crystal  space group  case  method  remark  result  experiment
W2CoCu  #25  -  AM05  -  density of states within about 0.2 eV of the Fermi level 0.791 states/eV per atom; mean Fermi velocity 3.278 10⁵ m/s  -
ordered Cs1.5Rb0.5S  #115  -  PET-OMAD-S (machine-learned potential)  -  bulk modulus 16 GPa  -
Zn2Ga2Sn2Bi5Sb  #5  -  HSE06 hybrid DFT  -  density of states within about 0.4 eV of the Fermi level 0.102 states/eV per atom; energy of mixing from ZnGaSnSb3 and ZnGaSnBi3 in the Imm2 structure -1.821 meV/atom  -
Ca3In2O6  #139  at 6 GPa  r2SCAN meta-GGA  doubtful: two programs disagree under PBEsol  birefringence (extraordinary less ordinary index) -0.035  -
Nb5In  P4/mmm  +3.6% biaxial strain in the (001) plane, other dimensions held  HSE06 hybrid DFT  -  lowest optical phonon at the zone centre (negative if imaginary) 84.84 cm⁻¹  -
CaPd2P4  #139  -  r2SCAN meta-GGA  -  energy of formation -0.6 eV/atom  -
HfPt3  Pm-3m  on the lattice of VPt3  HSE06 hybrid DFT  -  calculated band gap 0.0 eV  -
ordered Sn0.5Si0.5O2  #82  at 5 GPa  DFT (PBEsol)  -  volume 14 Å³/atom  -
ScIn3Bi2O4  #38  -  r2SCAN+rVV10  doubtful: the cell and its end members may not have kept one structure  energy of mixing from Sc2BiO2 and In2BiO2 in the I4/mmm structure 7.063 meV/atom  -
CuGeP2  #122  -  r2SCAN meta-GGA  -  volume 19 Å³/atom  -
CoGaAl2  #63  -  r2SCAN meta-GGA  -  lattice constant a 3.010 Å; lattice constant b 9.194 Å; lattice constant c 7.970 Å; density 5.500 g/cm³; mean distance to the nearest neighbour 2.437 Å  -
Ba2Ag8ZnHg  P-6m2  -  PET-MAD-S 1.6 (machine-learned potential)  -  shear modulus (Hill average) 19.51 GPa; Young's modulus (Hill average) 52.41 GPa; elastic constant C11 75.17 GPa; elastic constant C12 40.56 GPa; elastic constant C13 45.36 GPa; elastic constant C33 92.31 GPa  -
LiGeN  #186  -  r2SCAN meta-GGA  -  lattice constant a 2.987 Å; lattice constant c 9.333 Å; density 4.310 g/cm³; mean distance to the nearest neighbour 2.040 Å  -
In4AlP5  I-4m2  -  DFT (PBEsol)  -  calculated band gap 1.0 eV  Al0.2In0.8P (P63mc): band gap = 1.8 eV (nanostructure, 300 K, broad cathodoluminescence peak assigned to the shell)
NbW2Mo9  Immm  -1.5% biaxial strain in the (010) plane  DFT (PBEsol)  -  density of states within about 0.4 eV of the Fermi level 0.575 states/eV per atom; energy relative to the unstrained cell 10.55 meV/atom; mean in-plane stress, positive in tension -7.354 GPa  -
Au2Cu  #2  -  PBEsol+D3(BJ)  -  calculated band gap 0.0 eV  -
Ge3O4  #14  -  rVV10  -  calculated band gap 2.6 eV  -
Hf3P4  #166  -  DFT (PBEsol)  -  volume 17 Å³/atom  -
zinc-blende ZnO  -  uniaxially strained by +4.5% along [001]  HSE06 hybrid DFT  -  calculated smallest direct gap 2.150 eV  unstrained ZnO (zinc blende, F-43m): band gap = 3.27 eV
Hf2ZrN  C2  -  PET-OMat-S (machine-learned potential)  -  bulk modulus 140 GPa  -
Sc3Ru3Ge2Si  #189  -  vdW-DF2  -  density of states within about 0.2 eV of the Fermi level 0.294 states/eV per atom  -
NbRuNiAl  #119  -  DFT-LDA  -  density of states within about 0.2 eV of the Fermi level 0.692 states/eV per atom; mean Fermi velocity 2.382 10⁵ m/s  -
Ba2Au  #166  -  r2SCAN meta-GGA  -  volume 50 Å³/atom  -
CaSiSeO6  P312  -  SevenNet-0 (machine-learned potential)  -  lowest optical phonon at the zone centre (negative if imaginary) 178.3 cm⁻¹  -
TiMnTe4  P-3m1  at 0.5 GPa  PBEsol+SOC  -  net moment 0.5 μB/atom  -
ScAgSSe  #166  -  r2SCAN meta-GGA  -  energy of formation -1.3 eV/atom  -
RhO2  #166  -  DFT (PBEsol)  -  density of states within about 0.4 eV of the Fermi level 0.791 states/eV per atom  -
He  #223  -  rVV10  doubtful: two programs disagree under rVV10  volume 16 Å³/atom  -
FrNa2AsS4  #121  (100) in-plane biaxial strain of +0.75%  SCAN  -  volume 29 Å³/atom  -
InAl2P3  #119  (001) in-plane biaxial strain of +2%  PET-OMat-S (machine-learned potential)  -  volume 23 Å³/atom  -
Ta2Mo3  #139  -  r2SCAN+D3(BJ)+SOC  -  volume 16 Å³/atom  -
ordered Ta1.5Nb1.5Ir  #25  -  DFT (PBEsol)  -  lowest optical phonon at the zone centre (negative if imaginary) 94.40 cm⁻¹; electron-phonon coupling constant λ 0.460; electrons' mean free path at 300 K 5.080 nm  -